First-principles data

Compound; Space group; Case; Functional; Remark; Result; observed
zirconium monogermanide; Cmcm; -; r2SCAN; -; volume 18.8 Å³ per atom; -
dimagnesium silicate; Pbam; -; r2SCAN; -; bulk modulus 190 GPa; Mg2SiO4 (olivine, Pnma): bulk modulus 128 GPa (ambient-pressure elasticity measurements)
Zr2Mn2YLi3N6; Cm; (20-1) face; r2SCAN; may be polar; surface energy 0.93 J/m²; -
WTiZrS7; Pm; -; r²SCAN+rVV10; -; "density 4.56 g/cm³; energy above competing phases 63 meV/atom; cohesive energy 5.33 eV/atom; states at Fermi level 0.08 per eV per atom"; -
MnRh3Sb4; C2/c; -; r²SCAN+rVV10; -; computed band gap 0.00 eV; -
MnGeTeO6; P312; -; r²SCAN+U+rVV10; -; formation energy -1.67 eV per atom; -
SbTeBr; Pnma; (201) face; r²SCAN+rVV10; -; surface energy 0.21 J/m²; -
AgRu2P3; P2_1/m; -; r²SCAN+rVV10; -; "density 7.54 g/cm³; energy above competing phases 87 meV/atom; cohesive energy 5.01 eV/atom; states at Fermi level 0.23 per eV per atom"; -
Mg3Y2P4; R-3m; -; r²SCAN+rVV10; -; formation energy -1.20 eV per atom; -
ZnMn3Nb3Si2; Pnma; (121) face; r2SCAN; -; surface energy 2.09 J/m²; -
NiCuCaTe3; P3; -; r2SCAN; -; net magnetic moment 0.00 μB per atom; -
Ni2ScSi3; I4/mmm; -; r2SCAN; -; bulk modulus 150 GPa; -
RhGa2CuS5; Cm; -; r²SCAN+rVV10; -; formation energy -0.73 eV per atom; -
SnCa2S4; Cmcm; (010) face; r²SCAN+rVV10; perhaps lowered by a distortion; surface energy 0.51 J/m²; -
SnHg2Cu2O5; C2/c; -; r²SCAN+rVV10; -; "largest atomic moment 0.62 μB; magnetisation 0.00 T; lead of parallel spins over the best other order -69 meV per magnetic atom"; -
Ti6Ge; P63/m; -; r2SCAN; -; "density 5.15 g/cm³; energy above competing phases 70 meV/atom; cohesive energy 4.79 eV/atom; states at Fermi level 0.77 per eV per atom"; -
Li2HfTeO6; Pnn2; -; HSE06; -; "computed least direct gap 5.30 eV; computed band gap with spin-orbit coupling 5.28 eV"; Li2HfTeO6 (R3): band gap 3.98 eV (powder)
SiB2P4; I-4; -; r²SCAN+rVV10; -; "density 2.72 g/cm³; cohesive energy 4.69 eV/atom"; -
SnHfYN3; C2/m; -; r²SCAN+rVV10; -; net magnetic moment 0.00 μB per atom; -
Ta2CoO7; P-1; -; HSE06+D3; -; "computed least direct gap 1.95 eV; density 8.13 g/cm³"; -
SnHf2O2; I4/mmm; -; r2SCAN; -; "density 10.87 g/cm³; energy above competing phases 151 meV/atom; cohesive energy 6.62 eV/atom; states at Fermi level 0.35 per eV per atom"; -
CsAuCd2; R3m; (01-15) surface; r2SCAN; -; surface energy 0.38 J/m²; -
TaSn2O6; Cmmm; -; r²SCAN+rVV10; -; net magnetic moment 0.00 μB per atom; -
Mn2KAsTe; I4mm; -; r²SCAN+rVV10; -; volume 25.9 Å³ per atom; -